First-principles data

| formula | space group | case | measured | method | remark | result |
|---|---|---|---|---|---|---|
| SnHfSr2O6 | No. 123 | - | - | DFT-LDA | - | cell volume per atom 13.2 A^3/atom |
| Si3N4 | P63/m | at 15 GPa, started as P63 | - | GGA-PBEsol | - | relative enthalpy ΔH vs. the P63/m polymorph 0.000 meV atom⁻¹ |
| Bi2HfSrSb4 | No. 123 | at p = 3 GPa | - | GGA-PBEsol | - | ΔV/V -4.333 % |
| ordered PbZr0.5Ti0.5O3 | No. 25 | - | - | MACE-MPA-0 (machine-learned potential) | doubtful: it relaxed to a cell whose proportions differ from the given one's by over 8% | cell volume per atom 14.7 A^3/atom |
| Ga3In4As7 | No. 160 | - | - | PET-OMat-S (machine-learned potential) | - | bulk modulus B 51 GPa |
| WSeTe | - | 2D form | - | GGA-PBEsol | without LO-TO splitting | top zone-centre optical mode 284 cm^-1 |
| PbO (plumbous oxide) | - | 2D form, +2% equibiaxial in-plane strain | - | GGA-PBE | - | E(ε) − E(0) 4.328 meV atom⁻¹; average in-plane stress σ2D (+ tensile, − compressive) 0.946 N/m |
| Fe4NiMgO8 | No. 160 | - | - | GGA-PBE | - | spin polarisation near the Fermi level -12.48 %; largest atomic spin magnetic moment 3.853 Bohr magnetons |
| Ni2PdCoFe6 | No. 99 | - | - | GGA-PBEsol | - | net spin moment 1.89 μB/atom |
| GeSc2Se2Te2 | No. 119 | +0.8% biaxial strain parallel to (001) | - | GGA-PBE | - | cell volume per atom 27.1 A^3/atom |
| ordered In0.25Ga0.75As | No. 9 | - | - | SevenNet-0+D3(BJ) (machine-learned potential) | - | energy difference ΔE with respect to the Cm arrangement having 42% dissimilar-atom pairs -2.170 meV atom⁻¹ |
| TaLuP2Cl2 | No. 166 | at p = 6 GPa | - | HSE03 | - | computed energy gap 0.00 eV |
| LiY2Zn8In | Pmmm | - | - | PET-MAD-S 1.6 (machine-learned potential) | - | isotropic shear modulus μ (Hill approximation) 35.06 GPa; VRH-averaged elastic modulus E 90.02 GPa; ν_VRH 0.284; longitudinal acoustic velocity (polycrystalline average) 4.280 km s⁻¹; polycrystalline transverse sound velocity 2.352 km s⁻¹; elastic Debye temperature θD 298.0 K |
| PtNbS4 | - | 2D form, +1.2% equibiaxial in-plane strain | - | vdW-DF-C09 | - | work function Φ 5.31 eV |
| MgZnO2 | P4/mmm | - | - | GGA-PBE | - | cell volume per atom 9.9 A^3/atom |
| Al2GaP3 | No. 21 | -1% biaxial strain parallel to (010) | - | PET-MAD-S 1.6+D3(BJ) (machine-learned potential) | - | E(ε) − E(0) 1.608 meV atom⁻¹; mean biaxial stress (tension positive) -1.308 GPa |
| Cu4Nb2TiTa | No. 99 | at p = 4 GPa | - | vdW-DF2 | - | cell volume per atom 15.6 A^3/atom |
| ordered Cd0.75Zn0.25S0.25Se0.75 | No. 6 | +2.4% biaxial strain parallel to (001) | - | PET-OMat-S (machine-learned potential) | - | E(ε) − E(0) 7.294 meV atom⁻¹; mean biaxial stress (tension positive) 1.770 GPa |
| GaTh | No. 62 | uniaxially strained by +1.5% along [001] | unstrained GaTh (Pnma): volume 25.58 Å³/atom (diffraction) | r²SCAN | - | cell volume per atom 25.9 A^3/atom |
| Al7N2P3As2 | No. 44 | in the Ga7N2P3As2 lattice | - | GGA-PBEsol | - | computed direct gap Eg,dir 0.180 eV |
| SbAlO3 | No. 160 | - | - | DFT-LDA | - | cell volume per atom 10.9 A^3/atom |
| SnPb4Se5 | No. 139 | uniaxially strained by +1.6% along [001] | - | GFN1-xTB (tight binding) | - | cell volume per atom 25.6 A^3/atom |
| ordered Al0.25In0.75Sb | No. 8 | - | - | DFT-LDA | - | enthalpy of formation -0.08 eV per atom |
| GeSSe | - | 2D form | - | MS2 | doubtful | electron affinity (EA) 5.43 eV |
| PdRbCsBr5Cl | No. 44 | - | - | GGA-PBEsol | - | cell volume per atom 31.2 A^3/atom |
| CaF2 | Fm-3m | +2.25% shear strain between [001] and [110] | unstrained CaF2 (Fm-3m): band gap 12.1 eV | GW (G₀W₀@PBE) | - | computed energy gap 10.62 eV |
| PtNi3Si4 | R3 | +0.8% uniaxial strain along [0001] | - | DFT-LDA | - | cell volume per atom 11.8 A^3/atom |
| SnO (tin(II) oxide) | - | 2D form, uniaxial strain εxx = +1%, x ∥ shortest lattice vector | - | MS2 | - | E(ε) − E(0) -0.013 meV atom⁻¹; uniaxial stress (tension positive) -0.016 N/m |
| WS2 (tungsten(IV) sulfide) | - | 2D form, +3% equibiaxial in-plane strain | - | GGA-PBE | - | IP 5.36 eV |
| Cu2ClI | R-3m | - | - | GFN1-xTB (tight binding) | - | isotropic shear modulus μ (Hill approximation) 24.61 GPa; VRH-averaged elastic modulus E 66.43 GPa; elastic modulus C11 110.1 GPa; elastic modulus C12 59.56 GPa; elastic modulus C13 57.02 GPa |
| Al5PAs4 | R3m | +0.5% biaxial strain in the (0001) plane | - | revTPSS | - | hole conductivity effective mass (directional harmonic mean) 0.282 mₑ; E(ε) − E(0) 0.575 meV atom⁻¹; mean biaxial stress (tension positive) 0.822 GPa |
| NbTaO5 | No. 8 | - | - | GGA-PBEsol | - | enthalpy of formation -2.83 eV per atom |